Computed values

* Ni [Fm-3m]: r2SCAN meta-GGA elastic modulus C12 175.0 GPa, elastic modulus C44 145.6 GPa, largest on-site spin moment 0.738 μB, νH 0.291, isotropic aggregate VP 6.261 km s⁻¹, aggregate shear-wave velocity VS 3.401 km s⁻¹; vs experiment: C12 = 152 GPa (single crystal, 298 K), C44 = 124.7 GPa (single crystal, 293 K, adiabatic), ordered moment = 0.6 μB (for Ni, reduced to saturation at 0 K), Poisson's ratio = 0.31 (polycrystal, 295 K), longitudinal speed of sound = 5608 m/s (293 K, unmagnetized, soft), transverse speed of sound = 3.017 km/s (fcc, polycrystal)
* InTlSSe [R3m]: AM05 mean atomic volume 25 Å3/atom
* wurtzite AlN [P63mc]: CHGNet 0.3.0 (machine-learned potential) elastic modulus C44 69.95 GPa, νH 0.354, Vickers hardness HV from an empirical formula 10.56 GPa, isotropic aggregate VP 9.834 km s⁻¹, aggregate shear-wave velocity VS 4.673 km s⁻¹, θD^el 712.0 K; vs experiment: C44 = 125 GPa, Poisson's ratio = 0.25 (hexagonal, ceramic), Knoop hardness = 1200 kgf/mm² (ceramic, 100 g load), longitudinal speed of sound = 10.72 km/s (ceramic, hot pressed, 2 um grains, 1% voids), transverse speed of sound = 6333 m/s (wurtzite), Debye temperature = 950 K (wurtzite, 0 K, calorimetric)
* K3NaCu4Mo4N8 [I-4m2]: DFT (PBE) mean atomic volume 17 Å3/atom
* hexagonal indium nitride: PET-OMat-S (machine-learned potential) mean atomic volume 16 Å3/atom; vs experiment: volume = 15.39 Å³/atom (diffraction)
* Hf3Ta5Si8 [Pm]: SCAN (remark: doubtful: it includes the strain energy of another functional's geometry) heat of formation -0.5 eV/atom
* SnSi3Ge4 [I-42m]: DFT (PBEsol) mean atomic volume 23 Å3/atom
* VZrHf₂Se₈ [P3̄m1]: RPBE magnetic moment per atom 0.1 Bohr magnetons per atom